TiHfMgO5 (space group Amm2) / r2SCAN meta-GGA / mean atomic volume 12.3 Å3/atom
TiNbHfGeO8 (space group P222) / MACE-MPA-0 (machine-learned potential) / mean atomic volume 10.4 Å3/atom
MoO3 (space group Pm-3m) / DFT (PBEsol) / mean atomic volume 13.6 Å3/atom [expt.: MoO3 (Pnma): volume = 12.69 Å³/atom (diffraction)]
BaBi2Cl8 (space group C2/m) / AM05 / mean atomic volume 26.3 Å3/atom
BaSnGe2 (space group Cmcm) / r2SCAN meta-GGA / mean atomic volume 28.1 Å3/atom
TiHfTe4 (space group C2/m) / PBE+D3(BJ) / mean atomic volume 26.9 Å3/atom
Mg2OsH6 (space group Fm-3m) / SevenNet-0+D3(BJ) (machine-learned potential) / mean atomic volume 8.0 Å3/atom
ZrHfBr4Cl4 (space group P2) / PET-MAD-S 1.6+D3(BJ) (machine-learned potential) / mean atomic volume 29.9 Å3/atom
In3SbPAs (space group P3m1) / DFT (PBE) / mean atomic volume 30.7 Å3/atom
TlMo3Te3 (space group P6_3/m) / DFT (PBEsol) / mean atomic volume 25.1 Å3/atom [expt.: volume = 25.20 Å³/atom (diffraction)]
zincblende SiGe / DFT (PBEsol) / mean atomic volume 21.2 Å3/atom
body-centered cubic V / DFT (PBE) / mean atomic volume 13.5 Å3/atom [expt.: volume = 13.89 Å³/atom (diffraction)]